First-principles data

HSE06@PBE gives wurtzite cadmium sulfide(11-20) surface (4.2 Å thick film) a calculated band gap of 3.23 eV. When bulk CdS (P63mc) is measured, the band gap is 2.42 eV (bulk).
HSE06@PBE predicts that a 2D sheet of MoSTe (P-3m1, no. 164) (4-layer) has a calculated band gap of 0.54 eV.
HSE03 predicts that Ba2TiSnO6 (Fm-3m) has a calculated band gap of 4.56 eV.
PBE0@PBE predicts that a sheet of SnGeBi4Te8 (Cm) (1 layer) has a calculated band gap of 1.08 eV.
DFT-PBEsol gives CaCuP(11-20) surface (P6$_{3}$/mmc, no. 194) (8.0 Å thick film) a calculated band gap of 0.76 eV. When CaCuP (hexagonal, planar Cu-P sheets, P63/mmc) is measured, the band gap is 0.9 eV (film, optical transmission and reflection).
RPBE gives rock salt chromium nitride (remark: not the ground state) a calculated band gap of 0.00 eV.
DFT-PBE predicts that Cs2GeCS (P-6m2) has a calculated band gap of 0.00 eV.
MS2 predicts that Pt$_{6}$CoIrSi$_{8}$ (Cm, no. 8) has a calculated band gap of 0.00 eV.
HSEsol gives GeBiSbSe4 (R3m) a calculated band gap of 0.33 eV.
PBE+D3(BJ) gives 3C-gallium phosphide(110) surface (3.8 Å thick film) a calculated band gap of 1.84 eV. When bulk GaP (zincblende, F-43m) is measured, the band gap is 2.25 eV (indirect).
HSE06@PBE predicts that tantalum pentoxide(010) surface (Cmmm, no. 65) (19.5 Å thick film) has a calculated band gap of 2.84 eV. As measured, bulk Ta2O5 (phase not stated) has a band gap of 3.9 eV.
DFT-PBE predicts that GeSiO$_{4}$(100) surface (Cmmm, no. 65) (6.1 Å thick film) has a calculated band gap of 3.11 eV.
DFT-HSE06 gives a 2D sheet of BiSbSeTe$_{2}$ (C2/m, no. 12) (1L) a calculated band gap of 1.10 eV.
rSCAN gives Li$_{3}$Ag$_{3}$Sn$_{2}$ (Pmm2, no. 25) a calculated band gap of 0.00 eV.
DFT-PBEsol gives NiAsP(010) surface (Pca2$_{1}$, no. 29) (5.6 Å thick film) a calculated band gap of 0.00 eV.
DFT (LDA) gives a slab model of the (110) surface of titanium dioxide (~13 Å thick, outermost O replaced by S) a calculated band gap of 0.00 eV.